| Formula | Symmetry | System | Theory | Remark | Result | observed |
|---|---|---|---|---|---|---|
| rhombohedral ordered In0.5Al0.5N | No. 160 | - | r2SCAN | without LO-TO splitting | top zone-centre optical mode 736 1/cm | - |
| orthorhombic IrAl5 | No. 47 | - | PBEsol | - | density of electronic states g(E) within roughly 0.2 eV on either side of the Fermi level 0.374 states/eV per atom; directionally averaged bare plasma frequency 7.458 eV; orientationally averaged ρλ figure of merit 8.680 10⁻¹⁶ Ω m² | - |
| orthorhombic TiCrRu4Ir2 | No. 65 | - | LDA | doubtful: it includes the strain energy of another functional's geometry | mixing energy relative to TiCrIr6 and TiCrRu6 in the P4/mmm structure -35.63 meV/atom | - |
| rhombohedral indium sulfide | No. 167 | biaxially strained by +1% in the (10-10) plane | WC | - | average volume per atom 22.7 Å3/atom | unstrained In2S3 (R-3c): volume = 21.83 Å³/atom (diffraction) |
| Ba2ZnCd | P4/mmm | - | HSE06 | - | C13 13.42 GPa; C33 32.46 GPa; C44 16.77 GPa; Voigt-Reuss-Hill Poisson ratio ν_VRH 0.222; polycrystalline longitudinal elastic wave velocity vl 2.742 km s⁻¹; transverse acoustic velocity vT in polycrystalline form 1.639 km s⁻¹ | - |
| tetragonal BaLaAgO4 | No. 107 | - | WC | - | average volume per atom 15.3 Å3/atom | - |
| cubic TaCr2Mn | No. 216 | biaxially strained by +2.4% in the (111) plane | PET-OMat-S (machine-learned potential) | - | strain-induced change in total energy 14.45 meV/atom; ⟨σ∥⟩ (tension positive) 7.430 GPa | - |
| orthorhombic Ti3Pt3GeSi2 | No. 44 | - | PET-OMat-S (machine-learned potential) | without LO-TO splitting | top zone-centre optical mode 349 1/cm | - |